{"formula": "CoAu3Ni3", "sg": "Imm2", "xc": "EAM (force field)", "volume [Å^3/atom]": 13.7}
{"formula": "MoPt2", "sg": "Immm", "case": "pressurized to 8 GPa", "xc": "TM", "computed band gap Eg [eV]": 0.00}
{"formula": "tetragonal TiIr", "case": "-1.6% axial strain in the [001] direction", "xc": "HSE12s+SOC", "volume [Å^3/atom]": 14.6, "observed": "unstrained TiIr (P4/mmm): volume = 14.74 Å³/atom (diffraction)"}
{"formula": "AgInSe2", "sg": "P42/m", "case": "-0.5% axial strain in the [100] direction", "xc": "vdW-DF2", "electron effective mass m* [m_e]": 0.39}